Task: estimate the GGA-PBEsol result for tetragonal KLaSe6Ti2 [P4/mmm] (at the lattice parameters of KLaHf2Se6).
Answer: average nearest-neighbor distance 2.762 angstrom and Ti-site bond length averaged over the 6 nearest neighbours 2.583 angstrom

Task: estimate the DFT-LDA result for tetragonal CaO4SrV [I4mm] (strained +3% in shear between [110] and [001]).
Answer: average nearest-neighbor distance 2.018 angstrom, minimum distance from Sr to its nearest neighbors 2.342 angstrom and maximum first-shell bond length around strontium 2.633 angstrom

Q: What does GGA-PBEsol give for HfZrGe2O8 [Pmm2] (on the lattice of HfZrTi2O8)?
A: The average nearest-neighbor distance is 1.965 angstrom and the Ge-site bond length averaged over the 4 nearest neighbours is 1.934 angstrom.

Measurements on N2SZr2 (P63/mmc) find a = 3.602, c = 12.817 Å (powder, diffraction).
Task: estimate the GGA-PBEsol result for β-N2SZr2 (remark: doubtful).
Answer: average nearest-neighbor distance 2.257 angstrom, length of lattice vector c 12.72 angstrom and Zr-site bond length averaged over the 4 nearest neighbours 2.135 angstrom

Q: What does r2SCAN meta-GGA give for rhombohedral GeMg2O6Ti [R3] (at the lattice parameters of Mg2SnGeO6)?
A: The average nearest-neighbor distance is 1.951 angstrom and the Ti-site bond length averaged over the 6 nearest neighbours is 2.006 angstrom.

Task: estimate the r²SCAN+D3(BJ) result for δ-GaSe [P6_3mc] (+1% [11-20] uniaxial strain, lateral dimensions fixed).
Answer: average nearest-neighbor distance 2.445 angstrom, minimum distance from Se to its nearest neighbors 2.458 angstrom and maximum first-shell bond length around selenium 2.465 angstrom

Q: What does GGA-PBEsol give for trigonal Fe2Mn [P-3m1] (-3% equibiaxial strain in (0001), other strain components zero)?
A: The average nearest-neighbor distance is 2.335 angstrom, the minimum distance from Mn to its nearest neighbors is 2.333 angstrom and the maximum first-shell bond length around manganese is 2.418 angstrom.

Q: What does r2SCAN meta-GGA give for rhombohedral BiO3Sc [R3m] (at the lattice parameters of BiRuO3)?
A: The average nearest-neighbor distance is 2.015 angstrom and the Sc-site bond length averaged over the 6 nearest neighbours is 2.047 angstrom.

Task: estimate the GGA-PBE result for tetragonal Ag2PbSe4Sn [I-4] (strained +1.12% in shear between [110] and [001]).
Answer: average nearest-neighbor distance 2.667 angstrom, minimum distance from Se to its nearest neighbors 2.594 angstrom and maximum first-shell bond length around selenium 2.982 angstrom

Q: What does GGA-PBEsol give for trigonal CoCuSn2 [P-3m1] (-2.4% equibiaxial strain in (11-20), other strain components zero)?
A: The average nearest-neighbor distance is 2.497 angstrom, the minimum distance from Cu to its nearest neighbors is 2.461 angstrom and the maximum first-shell bond length around copper is 2.626 angstrom.

Q: What does GGA-PBEsol give for rhombohedral BiLi2NbO6 [R-3] (+2.4% equibiaxial strain in (0001), other strain components zero)?
A: The average nearest-neighbor distance is 2.013 angstrom, the minimum distance from Li to its nearest neighbors is 2.025 angstrom and the maximum first-shell bond length around lithium is 2.025 angstrom.

Task: estimate the GGA-PBEsol result for orthorhombic IrRu4W [Amm2] (-3.6% [100] uniaxial strain, lateral dimensions fixed).
Answer: average nearest-neighbor distance 2.597 angstrom, minimum distance from W to its nearest neighbors 2.590 angstrom and maximum first-shell bond length around tungsten 2.763 angstrom